Computed values

Task: estimate the r2SCAN-L result for a sheet of WMoSe2Te2 in Cm (3 layers) (remark: doubtful).
Answer: CBM depth below vacuum 3.80 eV

Q: What does DFT (PBEsol) give for the (0001) surface of Pt3Ag2 in P-3m1 (11.8 Å film)?
A: The density of states N(E) averaged over approximately E_F ± 0.2 eV is 0.658 states/eV per atom.

Q: What does PBEsol+DMFT give for a substitutional Bi impurity at the Si site in CaMoSiO5 in C2/c (1/4 substitution)?
A: The maximum dynamically screened moment of a d shell in the paramagnetic state is 1.589 Bohr magnetons and the maximum short-time (τ = 0) d-shell moment is 2.106 Bohr magnetons.

Task: estimate the optB88-vdW result for Zr substituting for Ta in 2H-TaSe2 in P63/mmc (1 in 8).
Answer: density of states N(E) averaged over approximately E_F ± 0.4 eV 0.641 states/eV per atom

Task: estimate the DFT (LDA) result for the VO (100) surface in P4/nmm (t_film = 9.8 Å).
Answer: electron work function 3.73 eV

Task: estimate the DFT (PBEsol) result for Sr6AlInO2 in Fm-3m.
Answer: bulk modulus B_0 43 GPa

Q: What does DFT (PBEsol) give for the In2GaSb3 (001) surface in C2/m (t_film = 16.8 Å)?
A: The electron work function is 4.40 eV.

Task: estimate the r2SCAN+SOC result for Y2CuGeBi in P6_3/mmc.
Answer: density of states N(E) averaged over approximately E_F ± 0.4 eV 0.245 states/eV per atom

Task: estimate the hybrid DFT (HSE06) result for Pd11SiIn4 in Immm (dopant pair: middle).
Answer: density of states N(E) averaged over approximately E_F ± 0.4 eV 0.270 states/eV per atom

Task: estimate the HISS result for a (100) slab of MgRuGa (film thickness ~10 Å, plane indexed on the ordered lattice, Zn replacing the outermost Ga atoms).
Answer: electron work function 4.29 eV

Q: What does r2SCAN+SOC give for a neutral Pd vacancy in YPdAuIn in F-43m (32 atoms per supercell)?
A: The density of states N(E) averaged over approximately E_F ± 0.4 eV is 0.474 states/eV per atom.

Task: estimate the r2SCAN+D3(BJ)-ATM+SOC result for a substitutional B impurity at the Si site (site 4 of 5) in Ge2Si5C in Cm (1/30 substitution).
Answer: density of states N(E) averaged over approximately E_F ± 0.4 eV 0.093 states/eV per atom

Q: What does DFT (PBEsol) give for the CaZnPH (11-20) surface in R-3m (t_film = 4.0 Å)?
A: The calculated VBM–CBM gap is 1.75 eV.

Task: estimate the DFT (r2SCAN) result for a substitutional S impurity at the Sb site in Ba2HgSbBi in Cmc2_1 (1/6 substitution) (remark: doubtful).
Answer: energy of substitution -1.57 eV

Q: What does rVV10 give for a substitutional Ag impurity at the Se site (site 2 of 2) in beta-SeO2 (1/8 substitution) (remark: doubtful)?
A: The total spin magnetic moment of the cell is 0.111 Bohr magnetons and the maximum site-projected spin moment is 0.048 Bohr magnetons.

Task: estimate the WC result for Ca2IrB in R3m.
Answer: density of states N(E) averaged over approximately E_F ± 0.4 eV 0.607 states/eV per atom

Q: What does r2SCAN+D3(BJ) give for a neutral Ca vacancy in CaMo2O4 in Cmcm (42-atom cell, from the pure elements)?
A: The formation energy is 3.22 eV.

Q: What does DFT (PBEsol) give for a neutral Au vacancy in AuGaSe2 in Cc (32 atoms per supercell)?
A: The average displacement of first-nearest-neighbor atoms away from the defect site is -0.278 Å and the greatest distance moved by any host atom is 0.422 Å.

Q: What does r2SCAN+D3(BJ)+SOC give for a neutral Zn vacancy in CaZnSbH in P3m1 (36-atom cell, from the pure elements)?
A: The formation energy is 1.93 eV.

Task: estimate the DFT (LDA) result for a neutral As vacancy (next to 1 As and 3 Pt) in Pt3AuAs8 in R-3 (24 atoms per supercell, pure elements as reference) (remark: doubtful: it includes the strain energy of another functional's geometry).
Answer: formation energy 2.97 eV

Task: estimate the Stillinger-Weber (force field) result for Cd3Zn2S2Te3 in Imm2.
Answer: mean atomic volume 27.6 Å³/atom

Task: estimate the hybrid DFT (HSE06) result for a neutral Sn vacancy in Sr3PdSn3Bi2 in P31m (27 atoms per supercell).
Answer: density of states N(E) averaged over approximately E_F ± 0.4 eV 0.358 states/eV per atom

Q: What does DFT (PBEsol) give for the Mo2Rh2Pt5 (100) surface in C2/m (t_film = 16.5 Å)?
A: The calculated VBM–CBM gap is 0.00 eV.

Q: What does hybrid DFT (HSE06) give for a substitutional Mg impurity at the Mn site in MnPt7 in I4/mmm (1/4 substitution) (remark: doubtful)?
A: The total spin magnetic moment of the cell is 14.56 Bohr magnetons.

Task: estimate the BEEF-vdW result for full-Heusler MnCo2Ge.
Answer: density of states N(E) averaged over approximately E_F ± 0.4 eV 0.363 states/eV per atom, spin polarisation of the electronic states near the Fermi level 76.21 % and maximum site-projected spin moment 3.026 Bohr magnetons
When it is measured, the ordered moment is 3.25 μB (for Mn, XMCD).

Task: estimate the DFT (r2SCAN) result for Sn substituting for Zr in Zr3Ag3S8 in R-3m (1 in 6).
Answer: a 7.576 Å, unit cell dimension c 18.87 Å, average distance from the dopant site to its 6 nearest neighbors 2.592 Å and per-atom volume change ΔV/V_0 0.453 %

Q: What does r2SCAN+D3(BJ)-ATM give for P substituting for S (site 2 of 5) in Sn2Pt2S5Se3 in Pm (1 in 10)?
A: The total spin magnetic moment of the cell is 1 Bohr magnetons and the maximum site-projected spin moment is 0.332 Bohr magnetons.

Q: What does hybrid DFT (HSE06) give for Zr substituting for Ti (next to 8 Ti and 4 Zn) in Ti4AuZn in P4/mmm (1 in 16)?
A: The energy of substitution is 0.19 eV.

Q: What does MS2 give for a substitutional Sn impurity at the Al site (site 1 of 3) in Co4CuAl5 in P4/mmm (20% Sn doping)?
A: The density of states N(E) averaged over approximately E_F ± 0.4 eV is 0.429 states/eV per atom.

Q: What does MACE-MPA-0 (machine-learned potential) give for Ti4CrN5 in I4/mmm (remark: not the ground state)?
A: The elastic modulus C44 is 104.0 GPa, the Poisson's ratio from the Hill-averaged bulk and shear moduli is 0.259, the polycrystalline longitudinal sound velocity is 8.773 km/s, the aggregate shear-wave velocity V_S is 5.005 km/s and the θ_D from the mean sound velocity is 785.1 K.

Q: What does r2SCAN+SOC give for a neutral Ge vacancy (next to 5 Ge, 4 Hf and 1 Ta) in Hf2TaGe6 in C222 (36 atoms per supercell)?
A: The density of states N(E) averaged over approximately E_F ± 0.4 eV is 0.355 states/eV per atom.

Q: What does hybrid DFT (HSE06) give for the Ni2Cu7 (10-10) surface in P-31m (t_film = 11.2 Å)?
A: The electron work function is 4.33 eV.